Formula	Space group	System	Theory	Remark	Result	experimental value
NiAs-type NiTe (10-10) surface	P6_3/mmc, #194	6.9 Å thick film	CHGNet 0.3.0 (machine-learned potential)	-	surface energy 0.33 J/m2	-
ordered Si0.5Ge0.5	P-6m2, #187	Mn incorporated on the Si sublattice (Mn_Si), 1/18 substitution	DFT-PBE	-	net spin moment of the cell 3 μB; largest spin moment on one atom 3.122 μB	-
TaAlLi4O6	Amm2, #38	-	DFT (LDA)	doubtful: it includes the strain energy of another functional's geometry	energy of formation -2.73 eV/atom	-
B6N5P	R3, #146	neutral B vacancy (V_B) (site 4 of 4), 48-atom supercell, referenced to the pure elements	SevenNet-l3i5 (machine-learned potential)	-	defect formation energy 3.31 eV	-
W2VSi6 (001) surface	Fmmm, #69	13.6 Å thick film	RPBE	-	work function 4.18 eV	-
LiFe6Si3Ge	R3m	-	PET-OMat-S (machine-learned potential)	-	shear modulus (Hill average) 66.08 GPa; Young's modulus (Hill average) 174.9 GPa; highest zone-centre vibration of the computed cell 476.9 cm⁻¹; energy of mixing from LiFe6Ge4 and LiFe6Si4 in the R-3m structure 3.538 meV/atom	-
ordered CoGa0.5Al0.5 (110) surface	P4/mmm, #123	4.0 Å thick film	DFT (LDA)	-	density of states within about 0.2 eV of the Fermi level 1.477 states/eV per atom	-
CdI2-type MgI2	P-3m1, #164	-	rev-vdW-DF2	-	volume 34.2 Å³/atom	volume = 34.18 Å³/atom (150 K, diffraction)
TiWN2	P-3m1, #164	neutral W vacancy (V_W), 36 atoms per supercell	DFT-PBEsol	-	mean outward shift of the defect site's first shell of neighbours 0.054 Å; largest shift of a host atom 0.219 Å	-
orthorhombic NiGe	Pnma	(001) surface, 8.6 Å film	DFT-PBEsol	-	work function 4.56 eV	-
γ-Co2SiO4	-	neutral Si-on-Co antisite (Si_Co), 28 atoms per supercell	DFT-r2SCAN	-	density of states within about 0.4 eV of the Fermi level 0.139 states/eV per atom; spin polarisation near the Fermi level -100 %; net spin moment of the cell 19 μB; largest spin moment on one atom 2.617 μB	-
InPd2CaSr	Cc, #9	-	DFT-PBEsol	-	density of states within about 0.4 eV of the Fermi level 0.452 states/eV per atom; energy of mixing from Sr2Pd2In and Ca2Pd2In in the C2/c structure 7.053 meV/atom	-
ordered PtTe1.25S0.75	-	free-standing 2D crystal	HSE06@PBE	-	calculated band gap 1.02 eV	-
Ni2CuI6	C2/m, #12	free-standing 2D crystal, layer number N = 1	WC	not the ground state	density of states at the Fermi level 0.633 states/eV per atom; spin polarisation near the Fermi level 47.35 %; largest spin moment on one atom 1.134 μB	-
ordered Sn0.5Ge0.5O2	Pmn2_1, #31	neutral Ge vacancy (V_Ge), 24 atoms per supercell	DFT-PBEsol	-	mean outward shift of the defect site's first shell of neighbours 0.129 Å; largest shift of a host atom 0.311 Å	-
α-cristobalite SiO2 (001) surface	P4_12_12, #92	5.3 Å thick film	PBE+D3	doubtful: it includes the strain energy of another functional's geometry	surface energy 1.97 J/m2	SiO2 (phase not stated): mean surface energy = 0.307 J/m² (silica)